crystal; space group; case; experimental value; method; remark; result
CoRu5Sn6; C2/m; biaxial ε∥ = -1.2%, (001) plane; -; CHGNet 0.3.0 (machine-learned potential); -; "E_strain 1.720 meV per atom; average in-plane stress (tensile positive) -1.150 GPa"
yttrium antimonide (YSb); Pm-3m; lattice fixed to that of LaSb; -; LAK; -; electronic density of states near the Fermi level (within about 0.2 eV) 0.627 states/eV per atom
Ag2Li2TiS4; I-42m; -; -; PET-OMat-S (machine-learned potential); -; volume per atom 21.4 A^3/atom
Nb2CoAl3; Cmmm; -; -; PBEsol+SOC; -; "electronic density of states near the Fermi level (within about 0.2 eV) 0.666 states/eV per atom; maximum local spin moment 0.556 μB; maximum on-site orbital magnetic moment (absolute value) 0.041 μB"
PdCu2Zn2; R-3m; -; -; DFT-PBEsol; -; electronic density of states near the Fermi level (within about 0.2 eV) 0.237 states/eV per atom
Sr2Ga2Se5; Ima2; -; -; PET-OMAD-S (machine-learned potential); -; frequency of the lowest Γ-point optical mode (negative values denote imaginary frequencies) -36.07 1/cm
strontium molybdate (SrMoO4); I41/amd; -; SrMoO4 (I41/a): volume 14.64 Å³/atom (298 K, diffraction); DFT-r2SCAN; -; volume per atom 16.8 A^3/atom
NbV5; P-3m1; uniaxial strain ∥ [0001]: +2%; -; MACE-MPA-0 (machine-learned potential); -; "E_strain 1.279 meV per atom; uniaxial stress (tension positive) 1.555 GPa"
Ni2Fe; P2/m; shear strain of +5.4% between the [010] and [001] directions; -; DFT-r2SCAN; -; "electronic density of states near the Fermi level (within about 0.2 eV) 0.751 states/eV per atom; spin polarization near the Fermi level -64.72 %; maximum local spin moment 2.936 μB"
MnFe2Si; Fm-3m; +1.5% biaxial strain in the (001) plane; unstrained MnFe2Si (Fm-3m): volume 10.92 Å³/atom (diffraction); DFT (LDA); -; volume per atom 10.3 A^3/atom
ZnInAsSe; R3m; -; -; SevenNet-0 (machine-learned potential); -; volume per atom 26.9 A^3/atom
GdCoPb5; P4/mmm; +2% biaxial (001) strain at constant perpendicular cell length; -; DFT-r2SCAN; doubtful; spin polarization near the Fermi level -29.70 %
SrMg2La; Fm-3m; -; -; DFT-PBEsol; -; "electronic density of states near the Fermi level (within about 0.2 eV) 1.086 states/eV per atom; Fermi velocity averaged over the Fermi surface 2.994 10⁵ m/s; shear modulus (VRH average) 17.94 GPa; polycrystalline Young's modulus (Hill) 44.55 GPa; elastic constant C11 40.28 GPa; elastic constant C12 22.98 GPa"
C14H8S2; P21/c; -; -; HSE06+D3; -; "d_min(S–first shell) 1.712 Å; longest S–X distance (X = first-shell neighbor) 1.718 Å"
ZrPd5Zn; P4/mmm; -; -; DFT-HSE06; -; K0 145 GPa
C11H24Cl6Ga2Te2; P-1; -; -; r2SCAN+rVV10; -; calculated minimum direct band gap 4.310 eV
SrNi2Pb2; I4/mmm; -; -; DFT (LDA); -; electronic density of states near the Fermi level (within about 0.2 eV) 0.653 states/eV per atom
TaSe2; Fmm2; -1% biaxial strain in the (010) plane; unstrained TaSe2 (P63/mmc): volume 21.75 Å³/atom (diffraction); HSE06+D3(BJ); -; volume per atom 20.4 A^3/atom
LiSbS2; Pnma; -; -; HSE06+D3; -; calculated VBM–CBM gap 2.38 eV
ordered Ga0.5Al0.5P0.25Sb0.75; P1; ordered, space group P1, 42% unlike pairs; -; DFT-HSE06; -; formation energy per atom -0.31 eV atom⁻¹
lead metaniobate (PbNb2O6); Pmma; -; PbNb2O6 (phase not stated): refractive index 2.6 (at 671 nm, greatest principal value); DFT-PBEsol; -; "absorption edge at α = 10 μm⁻¹ 2.833 eV; reflectance at 589 nm 23.68 %; index of refraction at 589 nm 2.896; k (589 nm) 0.000; index of refraction at 193 nm 1.489; k (193 nm) 1.333"
ZrCo2Sb2; P-3m1; under an applied pressure of 6 GPa; -; LAK; -; electronic density of states near the Fermi level (within about 0.2 eV) 0.623 states/eV per atom
Zr12Al5TlN6; P-62m; -; -; DFT-r2SCAN; -; volume per atom 16.6 A^3/atom
Ca2HfSe4; I4/mmm; -; -; DFT-HSE06; -; calculated VBM–CBM gap 0.53 eV